Calculated properties

Calculations on AgAl7 [R-3m] with PBE yield a near-Fermi-level density of states (DOS, window half-width ≈ 0.2 eV) of 0.386 states/eV per atom.
With r2SCAN, we obtain for ordered Ge0.125Si0.875 [R3] (-1% equibiaxial strain in (0001)) (remark: doubtful) a near-Fermi-level density of states (DOS, window half-width ≈ 0.2 eV) of 0.080 states/eV per atom.
Measurements on unstrained PtFe (P4/mmm) find a saturation moment per atom of 1.7 μB (magnetization). With LDA, we obtain for PtFe [Pm-3m] (constrained to the CoFe lattice) a net spin moment of 1.0 Bohr magnetons per atom.
With PBE, we obtain for luzonite-type In0.25Ga0.75As a formation energy of -0.3 eV per atom.
With PET-OMat-S (machine-learned potential), we obtain for Nb3W3Co6Ag [Cm] a K_0 of 209 GPa.
With r2SCAN, we obtain for PbSnO2 [R3m] ((0001) biaxial strain, ε_∥ = +3%, ε_⊥ = 0) an E_strained − E_unstrained of 16.20 meV/atom and a mean in-plane normal stress in the tension-positive convention of 4.603 GPa.
With PBE, we obtain for W2V2Se3Te5 [P3m1] (spins alternating (0001) planes) (remark: doubtful: it includes the strain energy of another functional's geometry) an energy relative to the ferromagnetically initialized configuration of 0.23 meV per V atom.
With PBE, we obtain for TaVO4 [Cmmm] a mass density of 7.255 g/cc, a ⟨d_NN⟩ of 2.003 angstrom, an a-axis length of 6.617 angstrom, a lattice parameter b of 6.743 angstrom, a lattice constant c of 3.035 angstrom and a mean Ta-site bond distance (CN = 6) of 2.006 angstrom.
With LDA, we obtain for rock-salt YN a Hill shear modulus of 135.6 GPa, a Young's modulus (Voigt–Reuss–Hill average) of 325.1 GPa, an elastic tensor component C11 of 368.9 GPa, an elastic tensor component C12 of 85.40 GPa, an elastic tensor component C44 of 131.7 GPa and a Poisson's ratio ν_H in the Hill approximation of 0.199.
Calculations on Sn3S2Se4 [P-3m1] (P-3m1 order with 17% unlike pairs) with PBE+D3(BJ) yield an E − E(P3m1 ordering) of -2.129 meV/atom.
With LDA, we obtain for CsTlCl3 [Fm-3m] (-1% uniaxial deformation along [110]) a computed E_g (direct) of 1.510 eV.
Calculations on BaSrTi2O6 [Fm-3m] (+4.5% equibiaxial strain in (001)) with rigid-ion Morse (force field) yield an E_strained − E_unstrained of 31.70 meV/atom and a mean in-plane normal stress in the tension-positive convention of 8.495 GPa.
Calculations on Si4GeCSn2 [Cm] ((001) biaxial strain, ε_∥ = +1.5%, ε_⊥ = 0) with PBEsol yield a near-Fermi-level density of states (DOS, window half-width ≈ 0.2 eV) of 0.125 states/eV per atom, an E_strained − E_unstrained of 5.328 meV/atom and a mean in-plane normal stress in the tension-positive convention of 2.743 GPa.
With PBE, we obtain for Cd2BeSeTe2 [P3m1] a mean atomic volume of 29 Å3/atom.
With mBJ, we obtain for rock-salt LiCl [Fm-3m] (at 12 GPa) a CBM effective mass of 0.46 m0.
Calculations on MnNi2Co [P3m1] with r2SCAN (remark: doubtful: it includes the strain energy of another functional's geometry) yield a formation energy of 0.2 eV per atom.